Simulation summary

crystal & space group & system & functional & remark & result & lab value \\
\hline
barium indium gallium oxide Ba$_{6}$InGaO$_{10}$ & I$\bar{4}$2m, #121 & -1.5% biaxial strain in the (001) plane & CHGNet 0.3.0 (machine-learned potential) & - & V/N 18.4 Å³ per atom & - \\
YScIn2N4 & R-3m & - & PBEsol & doubtful: two programs disagree under PBEsol & conduction-band effective mass 0.20 m0 & - \\
PbGeSi$_{6}$ & Cm, #8 & - & MACE-MPA-0 (machine-learned potential) & - & lowest zone-centre optic mode frequency (negative when imaginary) 64.10 cm-1 & - \\
Ti$_{6}$PtAl$_{2}$ intermetallic & P$\bar{6}$2m, #189 & - & r²SCAN & - & volumetric mass density 5.892 g cm⁻³; average nearest-neighbor distance ⟨d$_{NN}$⟩ 2.681 Å; lattice parameter a 7.514 Å; lattice parameter c 3.091 Å; average first-shell bond length around the Ti site 2.930 Å & - \\
strontium silver copper sulfide Sr$_{2}$AgCuS$_{4}$ & C2/m, #12 & - & r²SCAN & without LO-TO splitting & ω$_{max}$(Γ) 308 cm-1 & - \\
Zn4S3Te & I-42m & - & r2SCAN+D4 & - & direction-averaged hole mass m$_{h}$ (harmonic mean) 0.358 m0; maximum zone-centre vibrational frequency of the computational cell 316.9 cm-1 & - \\
alpha-vanadium pentoxide & Pmmn, #59 & - & revM11 & - & calculated VBM–CBM gap 9.23 eV & band gap = 2.35 eV \\
MgHg$_{4}$Se$_{4}$Te & I$\bar{4}$m2, #119 & +3.6% biaxial strain in the (001) plane, other dimensions held & r²SCAN & - & strain energy 22.80 meV atom⁻¹; mean in-plane stress σ$_{∥}$ (positive = tensile) 3.123 GPa & - \\
Mn$_{2}$FeAl$_{3}$ intermetallic & P4/mmm, #123 & +2.25% shear strain between [001] and [110] & r²SCAN & - & magnetization M 1.06 μ_B/atom & - \\
h-BN-type magnesium oxide & - & -0.75% biaxial strain in the (11-20) plane & r²SCAN & - & V/N 10.9 Å³ per atom & unstrained MgO (Fm-3m): volume = 9.33 Å³/atom (diffraction) \\
indium gallium aluminum arsenide InGa$_{2}$AlAs$_{4}$ & Pmm2, #25 & +1.6% biaxial strain in the (001) plane, other dimensions held & PBEsol & without LO-TO splitting & ω$_{max}$(Γ) 351 cm-1 & - \\
Ga$_{3}$Al$_{3}$P$_{4}$As$_{2}$ & Pmm2, #25 & - & TASK & - & direction-averaged hole mass m$_{h}$ (harmonic mean) 0.325 m0 & - \\